First-principles data

According to PBE+D3, wurtzite HgTe (P63mc) has a volume of 35.6 Å³ per atom. In the lab, HgTe (F-43m) shows a volume of 33.50 Å³/atom (diffraction). According to r2SCAN meta-GGA, lithium bismuthate (P21/c, No. 14) has a volume of 13.5 Å³ per atom. According to SCAN, LaPd5 (P6/mmm, No. 191) (under biaxial strain of -1.5% in the (0001) plane) has a volume of 17.9 Å³ per atom. In the lab, unstrained LaPd5 (P6/mmm) shows a volume of 17.97 Å³/atom (diffraction). At the PET-MAD-S 1.6 (machine-learned potential) level, ordered Sc0.5Ga0.5BN2 (Amm2, No. 38) (+0.5% [010] uniaxial strain) shows a volume of 9.1 Å³ per atom. At the GGA-PBEsol level, WSiC2 (P3m1, No. 156) (under biaxial strain of +0.5% in the (0001) plane) shows a volume of 11.6 Å³ per atom. According to PET-OMat-S (machine-learned potential), Pt3NiGe2Si2 (Pm, No. 6) (+2.4% [001] uniaxial strain) has a volume of 15.5 Å³ per atom. According to GGA-PBE, Cd2MgSeTe2 (P3m1, No. 156) (under biaxial strain of -1% in the (0001) plane) has a volume of 32.9 Å³ per atom. At the PET-MAD-S 1.6 (machine-learned potential) level, BaSrTi2O6 (Amm2) shows a volume of 12.4 Å³ per atom. According to GGA-PBEsol, Pt2Co2SiPd3 (Pm, No. 6) has a volume of 13.5 Å³ per atom. According to GGA-PBEsol, ordered SnS1.75Se0.25 (R3m, No. 160) (under biaxial strain of +3.6% in the (0001) plane) has a volume of 24.9 Å³ per atom. According to PET-OMat-S+D3(BJ) (machine-learned potential), CuPt-ordered In0.5Ga0.5P (R3m, No. 160) (under biaxial strain of -1.2% in the (10-10) plane) has a volume of 22.5 Å³ per atom. At the PET-OMAD-S (machine-learned potential) level, 24R-silicon carbide (under biaxial strain of -3% in the (0001) plane) shows a volume of 9.8 Å³ per atom. Measurements on unstrained SiC (24-layer polytype, R3m) find a volume of 10.37 Å³/atom (diffraction). According to MACE-MPA-0 (machine-learned potential), ordered InP0.6As0.4 (I-4m2, No. 119) (+0.5% [100] uniaxial strain) has a volume of 27.9 Å³ per atom. At the vdW-DF-C09 level, GeBiSbSe4 (I-4m2, No. 119) shows a volume of 27.2 Å³ per atom. At the GGA-PBE level, Pd2Si (P-62m) (at 7.5 GPa) shows a volume of 13.9 Å³ per atom. When Pd2Si (P-62m) at ambient pressure is measured, the volume is 13.94 Å³/atom (diffraction). According to GGA-PBE, CuAl2-type Ta2Ni has a volume of 15.7 Å³ per atom. Experimentally, it has a volume of 15.69 Å³/atom (diffraction). According to GGA-PBE, Ti8C5 (R-3m, No. 166) (under biaxial strain of -0.75% in the (0001) plane) has a volume of 12.3 Å³ per atom. According to LAK, AlIn2N3 (P-3m1, No. 164) has a volume of 11.4 Å³ per atom. At the SevenNet-0 (machine-learned potential) level, zirconium mononitride (P63/mmc, No. 194) (-0.5% [0001] uniaxial strain) shows a volume of 12.7 Å³ per atom. In experiments on unstrained ZrN (Fm-3m), the volume is 11.99 Å³/atom (diffraction). According to GGA-PBE, zircon-type yttrium arsenate (-0.8% [100] uniaxial strain) has a volume of 13.5 Å³ per atom. As measured, unstrained YAsO4 (I41/amd) has a volume of 12.40 Å³/atom (diffraction). According to GGA-PBE, ZrSiC2 (P3m1, No. 156) has a volume of 13.5 Å³ per atom. According to r2SCAN+SOC, ordered PbI0.25Cl1.75 (Pm, No. 6) has a volume of 28.5 Å³ per atom. At the r2SCAN meta-GGA level, α-hafnium shows a volume of 22.2 Å³ per atom. When it is measured, the volume is 22.35 Å³/atom (diffraction). At the GGA-PBEsol level, Ga3PAsSb (P3m1, No. 156) shows a volume of 23.7 Å³ per atom.